* Ir₃Se₂Te₄ (space group C2/m, monoclinic), uniaxial ε_[100] = +1.5%, ε⊥ = 0: HSE06 near-Fermi-level density of states (DOS, window half-width ≈ 0.2 eV) 0.149 states/eV per atom
* Pb₂AgCuS₂F₂ (space group P4̄m2, tetragonal): AM05 theoretical direct band gap 1.727 eV
* C₂I₆Se (space group P2₁/m, monoclinic), at 3 GPa: r2SCAN+D3(BJ) calculated density 5.067 g/cm³, mean NN distance 2.125 Å, mean first-shell distance at the I site 2.422 Å
* GaIn₄As₂Sb₃ (space group I4̄m2, tetragonal): r2SCAN theoretical band gap 0.0 eV
* LiZrCoPb (space group P4/nmm, tetragonal): BEEF-vdW near-Fermi-level density of states (DOS, window half-width ≈ 0.4 eV) 0.705 states/eV per atom
* Pb₂BiTaO₆ (space group P4/mmm, tetragonal), at 2 GPa: PBEsol atomic volume 15 Å³ per atom
* TiSiP (space group P4/nmm, tetragonal): PBEsol lowest zone-centre optic mode frequency (negative when imaginary) 137.2 cm-1
* Ge2SSe, sheet: PBEsol unit-cell parameter a 3.848 Å, lattice parameter b 4.044 Å, mean NN distance 2.443 Å, thickness between the outermost atoms 2.492 Å
* Ba₂La₂O₅ (space group P4/mmm, tetragonal): PBEsol (remark: doubtful: the cell is unstable against strain in DFT) elastic constant C11 109.0 GPa, elastic constant C12 117.3 GPa, elastic constant C13 62.33 GPa, elastic constant C33 79.46 GPa, elastic constant C44 16.94 GPa
* TiMn₂Fe₅ (space group I4/mmm, tetragonal): PBEsol (remark: doubtful) near-Fermi-level density of states (DOS, window half-width ≈ 0.2 eV) 1.078 states/eV per atom, spin polarization near EF -11.07 %, maximum atom-resolved spin moment 1.415 μ_B, magnetocrystalline anisotropy energy (positive for an easy axis) 0.089 meV per atom, K_MCA (> 0 for an easy axis) 1.305 MJ/m³, μ_orb of the most magnetic element 0.043 μ_B
* CuBSSe (space group Cc), at 8 GPa: HSE06 atomic volume 15 Å³ per atom
* Pb₆S₅Se (space group C2/m, monoclinic), -0.8% uniaxial deformation along [100]: PBEsol (remark: doubtful: the gap is so narrow that the bands may be crossed or inverted) theoretical band gap 0.1 eV
* Ta₇Ru (space group Im3̄m, cubic): HSE06 theoretical band gap 0.0 eV
* Ti₃MoAl₂ (space group P3̄m1, trigonal), +0.75% uniaxial deformation along [0001]: PBEsol atomic volume 16 Å³ per atom
* NO2 (space group P-1): r2SCAN+D3(BJ) atomic volume 13 Å³ per atom [measured: NO2 (P21/c): volume 13.54 Å³/atom (228 K, diffraction)]
* Sr2CoNbO6 (space group Fm-3m): r2SCAN (remark: doubtful) hole effective mass mh* harmonically averaged over directions 3.090 mₑ
* CrGa12 (space group Im-3): r2SCAN (remark: doubtful) lowest zone-centre optic mode frequency (negative when imaginary) 35.50 cm-1
* Cu₅O₈ (space group F4̄3m, cubic): PET-OMat-S (machine-learned potential) incompressibility 112 GPa
* SnZrO3 (space group Amm2): TASK hole effective mass mh* harmonically averaged over directions 0.600 mₑ, median optical transition energy 7.723 eV
* TiO (space group P-62m): PBEsol elastic constant C33 435.7 GPa, elastic constant C44 154.9 GPa, Hill-averaged Poisson ratio 0.247, vL (polycrystal) 9.034 km s⁻¹, S-wave velocity of the polycrystalline material 5.236 km s⁻¹, elastic Debye temperature θD 801.4 K [measured: TiO (phase not stated): Debye temperature 410 K]
* SrPbZrVO₆ (space group F4̄3m, cubic): PBEsol magnetic moment 0.1 μB per atom
* Pd₁₂NiSn₃ (space group P4/mmm, tetragonal): MACE-MPA-0 (machine-learned potential) (remark: without LO-TO splitting) highest-frequency Γ mode without LO–TO splitting 203 cm-1
* TaW3S5Te3 (space group P3m1): r2SCAN+D3(BJ) unit-cell parameter a 3.339 Å, length of lattice vector c 25.94 Å, calculated density 8.457 g/cm³, mean NN distance 2.506 Å
* PdNiGe₂ (space group P2₁/m, monoclinic), -1.2% uniaxial deformation along [001]: PBEsol near-Fermi-level density of states (DOS, window half-width ≈ 0.2 eV) 0.322 states/eV per atom, total energy per atom referenced to zero strain 0.737 meV per atom, tension-positive uniaxial stress -1.417 GPa
* In₂SnSTe₂ (space group P3m1, trigonal): PBEsol formation enthalpy -0.3 eV atom⁻¹
* HfTaW₂Ge₂ (space group P4mm, tetragonal): PET-OMAD-S (machine-learned potential) (remark: doubtful: the cell is unstable against strain in DFT) elastic constant C11 220.9 GPa, elastic constant C12 246.9 GPa, elastic constant C13 113.2 GPa, elastic constant C33 400.2 GPa, elastic constant C44 49.67 GPa
* Co₃Al₂Si (space group P4/mmm, tetragonal), alternating spin-up and spin-down (110) planes: mBEEF (remark: doubtful: it includes the strain energy of another functional's geometry) ΔE vs. the FM-initialized calculation 66.10 meV per Co atom
* InAl₆P₇ (space group R3m, rhombohedral), +2% uniaxial deformation along [112̄0]: PBEsol electron band mass 0.35 mₑ
* WMo₂Se₄Te₂ (space group P3m1, trigonal), +2.4% uniaxial deformation along [112̄0]: r2SCAN+D3(BJ) electron band mass 0.65 mₑ
* VSn2Se6 (space group C2/m), +3% uniaxial strain along [010], other dimensions held: PBEsol+DMFT largest paramagnetic-state d-shell local moment at long times 1.345 μ_B, largest instantaneous d-shell moment m_inst 2.091 μ_B, m*/m_band 2.174
* WVSe₄ (space group Cmm2, orthorhombic): r2SCAN+rVV10 theoretical band gap 0.0 eV
* zinc cyanamide (space group R3̄m, rhombohedral): WC formation enthalpy 0.0 eV atom⁻¹